DFT results

Within HSE06 hybrid DFT, rhombohedral Cu<sub>2</sub>AlRhO<sub>4</sub> (R-3m) is found to have a theoretical minimum direct energy gap of 3.42 eV.
Within HSE06 hybrid DFT, triclinic TlBiF<sub>8</sub> (P-1) is found to have a theoretical minimum direct energy gap of 3.92 eV.
Within HSE06 hybrid DFT, orthorhombic Sr<sub>2</sub>Sn (Pnma) is found to have a theoretical minimum direct energy gap of 0.59 eV.
Within HSE06 hybrid DFT, TmBe3N3 (P63/mmc) (remark: 4f levels left out) is found to have a theoretical minimum direct energy gap of 3.08 eV.
orthorhombic BaSc<sub>2</sub>Te<sub>4</sub> (Pnma) was studied in HSE06 hybrid DFT, where its theoretical minimum direct energy gap equals 1.04 eV.
PbLa2I2 (P-3m1) was studied in HSE06 hybrid DFT, where its theoretical minimum direct energy gap equals 0.70 eV.
Experimentally, BiOF (P4/nmm) has a band gap of 3.64 eV. Within DFT (PBEsol), orthorhombic BiOF (Fddd) is found to have a theoretical minimum direct energy gap of 3.12 eV.
Within HSE06 hybrid DFT, trigonal LiBiWO<sub>6</sub> (P312) is found to have a theoretical minimum direct energy gap of 2.43 eV.
monoclinic Pb<sub>2</sub>CdF<sub>6</sub> (P2<sub>1</sub>/c) was studied in r2SCAN meta-GGA, where its theoretical minimum direct energy gap equals 4.27 eV.
As measured, Bi2GeO5 (orthorhombic, Cmc21) has an optical gap of 3.35 eV (powder, nanostructure, from absorption edge near 370 nm, nanosheet microflowers, UV-vis diffuse reflectance). Within r2SCAN meta-GGA, orthorhombic Bi<sub>2</sub>GeO<sub>5</sub> (Cmc2<sub>1</sub>) is found to have a theoretical minimum direct energy gap of 3.13 eV.
In experiments on WO2Cl2 (Cc), the band gap is 2.8 eV (UV-vis diffuse reflectance). Within HSE06 hybrid DFT, monoclinic WO<sub>2</sub>Cl<sub>2</sub> (Cc) is found to have a theoretical minimum direct energy gap of 3.19 eV.
Within HSE06 hybrid DFT, orthorhombic La<sub>2</sub>HfSe<sub>5</sub> (Pnma) is found to have a theoretical minimum direct energy gap of 1.43 eV.
Within HSE06 hybrid DFT, trigonal CaAs<sub>2</sub>O<sub>6</sub> (P-31m) is found to have a theoretical minimum direct energy gap of 6.09 eV.
cubic CsSrI<sub>3</sub> (Pm-3m) was studied in HSE06 hybrid DFT, where its theoretical minimum direct energy gap equals 4.91 eV.
cubic La<sub>2</sub>MgTe<sub>4</sub> (Fd-3m) was studied in HSE06 hybrid DFT, where its theoretical minimum direct energy gap equals 1.29 eV.
Experiment gives Ag3PS4 (Pmn21) an optical gap of 2.43 eV (at room temperature, by diffuse reflectance). orthorhombic Ag<sub>3</sub>PS<sub>4</sub> (Pmn2<sub>1</sub>) was studied in HSE06 hybrid DFT, where its theoretical minimum direct energy gap equals 2.25 eV.